First-principles data

DFT-r2SCAN gives Pm3Ag2 (space group P4/mmm) a volume of 27.4 Å³/atom.
DFT-HSE06 predicts that Li5Ni5Sn2O12 (space group C2) has a volume of 9.3 Å³/atom.
r²SCAN+rVV10 predicts that AgIn<sub>3</sub>Sb<sub>2</sub>Te<sub>2</sub> (space group P-4m2) has a volume of 34.1 Å³/atom.
DFT-r2SCAN gives the Cu-Au-Zn compound Cu<sub>4</sub>AuZn (space group P2<sub>1</sub>/m) a volume of 12.8 Å³/atom.
r²SCAN+U gives palladium vanadium oxide (PdV<sub>2</sub>O<sub>6</sub>) (space group P-1) a volume of 11.6 Å³/atom.
HSE06+D3 gives GeSiSe<sub>3</sub> (space group C2/m) a volume of 23.8 Å³/atom.
DFT-r2SCAN gives Ce2Ni5Cu5 (space group Pmmm) a volume of 14.2 Å³/atom.
In experiments on SrGeO3 (C2/c), the volume is 15.91 Å³/atom (293 K, diffraction). r²SCANh predicts that SrGeO<sub>3</sub> (space group Pm-3m) has a volume of 10.9 Å³/atom.
r²SCAN+rVV10 gives Sc3Sb2Te (space group Immm) a volume of 25.2 Å³/atom.
When NiWO4 (P2/c) is measured, the volume is 10.65 Å³/atom (diffraction). r²SCAN+rVV10 gives nickel tungsten oxide (NiWO<sub>4</sub>) (space group P2/c) a volume of 10.5 Å³/atom.
DFT-r2SCAN predicts that cadmium arsenide (CdAs<sub>2</sub>) (space group I4<sub>1</sub>22) has a volume of 25.4 Å³/atom.
DFT-r2SCAN predicts that barium beryllium nitride (Ba<sub>2</sub>BeN<sub>2</sub>) (space group C2/m) has a volume of 19.8 Å³/atom.
DFT-r2SCAN predicts that the Fe-Co compound FeCo<sub>6</sub> (space group R-3) has a volume of 10.9 Å³/atom.
DFT-r2SCAN gives La2ZnO4 (space group Pnma) a volume of 17.2 Å³/atom.
When SrNb8O14 (Pbam) is measured, the volume is 12.34 Å³/atom (diffraction). DFT-HSE06 gives strontium niobium oxide (SrNb<sub>8</sub>O<sub>14</sub>) (space group Pbam) a volume of 12.2 Å³/atom.
DFT-r2SCAN gives Sr<sub>4</sub>GeN<sub>4</sub> (space group C2/c) a volume of 18.2 Å³/atom.
DFT-r2SCAN gives lanthanum iridium palladium germanide (La<sub>2</sub>IrPd<sub>3</sub>Ge<sub>4</sub>) (space group P-4m2) a volume of 19.3 Å³/atom.
rev-vdW-DF2 gives Zr7SnMo16O64 (space group C2/m) a volume of 15.6 Å³/atom.
DFT-r2SCAN predicts that Sb<sub>2</sub>AsSe<sub>2</sub> (space group C2/m) has a volume of 27.7 Å³/atom.
DFT-PBEsol gives yttrium nickel germanide (YNiGe<sub>2</sub>) (space group Cmcm) a volume of 17.2 Å³/atom.
DFT-r2SCAN gives palladium germanide (Pd<sub>3</sub>Ge) (space group I4/mcm) a volume of 14.9 Å³/atom.
DFT-r2SCAN predicts that lithium samarium sulfide (LiSmS<sub>2</sub>) (space group I4<sub>1</sub>/amd) has a volume of 21.8 Å³/atom.
r²SCAN+rVV10 predicts that lanthanum lutetium oxide (LaLuO<sub>2</sub>) (space group R-3m) has a volume of 14.8 Å³/atom.
r²SCAN0 gives manganese hafnium oxide (MnHf<sub>7</sub>O<sub>16</sub>) (space group P1) a volume of 11.2 Å³/atom.
DFT-r2SCAN gives strontium bismuth selenide (Sr<sub>3</sub>Bi<sub>2</sub>Se<sub>6</sub>) (space group Cmcm) a volume of 30.2 Å³/atom.
DFT-r2SCAN gives GdNiAl4 (space group Cmcm) a volume of 17.2 Å³/atom.
DFT-PBEsol gives the Sc-Co-Ga compound ScCo<sub>2</sub>Ga<sub>3</sub> (space group P6/mmm) a volume of 14.3 Å³/atom.
When CaGaN (P4/nmm) is measured, the volume is 16.05 Å³/atom (diffraction). r²SCAN+rVV10 gives calcium gallium nitride (CaGaN) (space group P4/nmm) a volume of 15.7 Å³/atom.
r²SCAN+D4 predicts that Bi2SiO5 (space group Cmc21) has a volume of 13.8 Å³/atom.
r²SCAN+rVV10 predicts that yttrium manganese silicide (YMnSi) (space group P4/nmm) has a volume of 19.1 Å³/atom.
Measurements on TiS (R-3m) find a volume of 14.86 Å³/atom (diffraction). DFT-r2SCAN gives TiS (space group P-6m2) a volume of 14.9 Å³/atom.
DFT-r2SCAN predicts that lead magnesium tin oxide (PbMgSnO<sub>3</sub>) (space group Pnma) (without spin polarization) has a volume of 17.6 Å³/atom.